Calculations on CsPdCl3 (P63/mmc) with r²SCAN+rVV10 yield an energy difference ΔE = E(AFM) − E(FM) with both states in the same structure of -37.9 meV per magnetic atom, a change in the magnetic energy difference (antiparallel minus parallel) per 1% volume increase of 2.83 meV per magnetic atom, a relative volume excess of the ferromagnetic state over the antiparallel spin state of 1.45 %, a ratio of local moment magnitudes in the ferromagnetic state to those in the antiferromagnetic state of 1.04, a −Δ(E_FM − E_AFM)/(E_FM − E_AFM) for a 1% volume increase of 7.5 % and an E(FM) − E(AFM) with both orders on one fixed structure of 38 meV per magnetic atom.

With hybrid DFT (HSE06), we obtain for Rb2Mg3SiAs4 (C222) a calculated electronic band gap of 1.7 eV.

When AlTi4N3 (P63/mmc) is measured, the shear modulus is 127 GPa (polycrystal, less than 1 vol% TiN) and the Young's modulus is 310 GPa (polycrystal, 295 K, ultrasonic pulse-echo). Calculations on AlTi4N3 (P63/mmc) with DFT (r2SCAN) yield a shear modulus μ of 163.6 GPa and a Young's modulus E of 391 GPa.

Calculations on BiCdTe3Tl (Cmcm) with hybrid DFT (HSE06) yield a calculated lowest direct bandgap of 1.37 eV.

With DFT (r2SCAN), we obtain for INiTe (P4_2/mmc) a D_calc of 6.44 g cm⁻³, a formation energy with respect to competing phases of 43 meV/atom, a cohesive energy of 2.97 eV per atom and a Fermi-level density of states of 0.34 per eV per atom.

Calculations on CrReMn2H2 (C2/m) with DFT (PBE) yield an E_f of 0.0 eV per atom.

With DFT (r2SCAN), we obtain for Lu2Os3Zn (P6_3/mmc) an E_f of -0.3 eV per atom.

Calculations on ordered Hf0.5Zr0.5 (Pmmm) with DFT (r2SCAN) yield a D_calc of 9.91 g cm⁻³, a formation energy with respect to competing phases of 41 meV/atom, a cohesive energy of 6.01 eV per atom and a Fermi-level density of states of 0.71 per eV per atom.

With r²SCAN+rVV10, we obtain for At3Cr (R-3) a D_calc of 7.63 g cm⁻³ and a formation energy with respect to competing phases of -142 meV/atom.

With r²SCAN+U, we obtain for Ni2BrCl3 (R-3m) an E_f of -0.9 eV per atom.

With hybrid DFT (HSE06), we obtain for YCuCdTe3 (R3m) a calculated lowest direct bandgap of 1.94 eV.

In experiments on TiB2 (C32, P6/mmm), the Young's modulus is 550 GPa. In experiments on TiB2 (hexagonal, P6/mmm), the shear modulus is 259 GPa (average shear modulus). Calculations on TiB2 (Cmmm) with DFT (r2SCAN) yield a shear modulus μ of 275 GPa and a Young's modulus E of 614 GPa.

With DFT (r2SCAN), we obtain for AlNi2O6Sr (P-1) a largest local moment of 0.81 μ_B.

Calculations on ordered IrSeBr0.5Cl0.5 (P2/m) with r²SCAN+rVV10 yield a volume of 22 A^3/atom.

Calculations on MgSrTl (Imm2) with DFT (r2SCAN) yield an E_f of -0.3 eV per atom.

With DFT (r2SCAN), we obtain for Pt5Tm (F-43m) a volume of 17 A^3/atom.

With DFT (r2SCAN), we obtain for AsNa (P2_1/c) a D_calc of 3.47 g cm⁻³, a formation energy with respect to competing phases of -27 meV/atom and a cohesive energy of 2.49 eV per atom.

Calculations on Li3FePdO5 (C2/m) with r²SCAN+U yield an E_f of -1.6 eV per atom.

With r²SCAN+D4, we obtain for AlFO (R3m) a calculated lowest direct bandgap of 6.26 eV.

With hybrid DFT (HSE06), we obtain for BaP2Se4Si3 (P2_1) a calculated lowest direct bandgap of 2.30 eV.

Calculations on InLuN2 (R-3m) with DFT (r2SCAN) yield a volume of 13 A^3/atom.

Calculations on InLiS2 (Fd-3m) with DFT (r2SCAN) yield a magnetic moment per atom of 0.0 μB per atom.

With PBEsol+U+V (U and V by linear response), we obtain for AuF6Ni (R-3) (element: Ni) a maximum local magnetic moment (PBEsol+U+V) of 1.70 μ_B.

In the lab, Cl2CsI (R-3m) shows a density of 3.86 g/cm³. With HSEsol, we obtain for Cl2CsI (R-3m) a calculated lowest direct bandgap of 3.73 eV, a calculated band gap with SOC of 3.28 eV, a D_calc of 3.98 g cm⁻³ and a formation energy with respect to competing phases of -41 meV/atom.